DFT results

compound; space group; system; functional; remark; result; experimental value
HfVO₄; No. 115; -; PBEsol; without LO-TO splitting; highest-frequency Γ mode without LO–TO splitting 700 cm⁻¹; -
TaGe; No. 216; -; revPBE; -; volume per atom 25.5 Å^3/atom; -
Fe₅Rh₄Cu; No. 83; -; PBEsol; -; "mean density of states in a window of roughly ±0.2 eV centred on E_F 0.982 states/eV per atom; spin polarization near the Fermi level -76.32 %; maximum atom-resolved spin moment 3.184 μ_B"; -
PdAu₂In₃; No. 160; under biaxial strain of +0.5% in the (0001) plane; PBE; -; volume per atom 23.1 Å^3/atom; -
Ba₂GdTl₁₀In; No. 71; -; PBE+U; -; formation energy -0.20 eV per atom; -
hexagonal ZnS; -; -; LDA; -; volume per atom 19.0 Å^3/atom; volume 19.81 Å³/atom (diffraction)
Nb2Pt3Co3; P-4m2; on the lattice of Nb2Ru3Co3; PBEsol; -; "mean density of states in a window of roughly ±0.2 eV centred on E_F 0.572 states/eV per atom; spin polarization near the Fermi level -31.48 %; maximum atom-resolved spin moment 0.391 μ_B"; -
MoPtP₂F₂; No. 156; under 1.5 GPa pressure; rev-vdW-DF2; -; "unit cell dimension a 3.209 Å; lattice parameter c 10.64 Å; calculated density 6.842 g/cm3; average nearest-neighbor distance ⟨d_NN⟩ 2.320 Å; average distance from the Mo site to its 6 nearest neighbors 2.343 Å"; -
PdNiAg2; Pmmm; -0.8% biaxial strain in the (010) plane; r2SCAN; -; maximum atom-resolved spin moment 0.810 μ_B; -
CuO; No. 194; under 1 GPa pressure; LDA; -; "unit cell dimension a 3.143 Å; lattice parameter c 16.11 Å; calculated density 5.753 g/cm3; average nearest-neighbor distance ⟨d_NN⟩ 1.815 Å; shortest interatomic distance involving Cu 1.814 Å"; CuO (C2/c) at ambient pressure: density 6.569 g/cm³ (298 K)
B1 PbSe; -; -; PBE; without LO-TO splitting; highest-frequency Γ mode without LO–TO splitting 26 cm⁻¹; zone-centre TO phonon 5.4 meV (far-infrared reflection)
RhAgCuIn; Pmmm; -; SevenNet-0 (machine-learned potential); -; "isotropic shear modulus μ (Hill approximation) 29.87 GPa; Young's modulus (Voigt–Reuss–Hill average) 83.02 GPa; Poisson's ratio (Voigt–Reuss–Hill average) 0.390; polycrystalline longitudinal sound velocity 4.074 km/s; polycrystalline shear wave velocity 1.732 km/s; Debye temperature Θ_D from the average sound velocity 230.3 K"; -